Computed values

Formula & Symmetry & Functional & K$_0$ [GPa] & observed \\
\hline
rhombohedral Au1 Cr1 O2 & R-3m & r²SCAN & 183 & - \\
Ta6Ga2Ge9As & C2 & r²SCAN & 164 & - \\
monoclinic Al3 Cr1 Mo1 Si1 & Pc & r²SCAN & 129 & - \\
Ca7BiCu16O32 & P-4 & r²SCAN+U & 134 & - \\
tetragonal As4 Ba1 La1 O2 Ti4 & P4/mmm & r²SCAN & 90 & - \\
tetragonal B3 Cs1 H1 & I4/mmm & r²SCAN+rVV10 & 43 & - \\
trigonal Bi1 Cr1 O7 Sc1 & P-3 & r²SCAN+rVV10 & 49 & - \\
tetragonal La5 Si1 Te4 & I4/m & r²SCAN+rVV10 & 59 & - \\
Sb4Te2Se & R-3m & r²SCAN+rVV10 & 33 & - \\
Sr3SnSeS3 & Cm & r²SCAN & 43 & - \\
monoclinic Na1 O3 Tc1 & P2$_1$/m & r²SCAN & 115 & - \\
orthorhombic Al13 Ti7 & Pmmm & r²SCAN & 115 & - \\
tetragonal Cs1 In2 Sb1 Se2 & P-4m2 & r²SCAN+rVV10 & 32 & - \\
tetragonal Nb3 S2 & I4/mmm & r²SCAN+D4 & 76 & - \\
orthorhombic Mn3 N1 & Cmmm & r²SCAN & 114 & - \\
layered LiCrO2 & R-3m & r²SCAN+U & 138 & bulk modulus = 161 GPa (powder, 300 K, synchrotron X-ray diffraction in a diamond anvil cell with neon) \\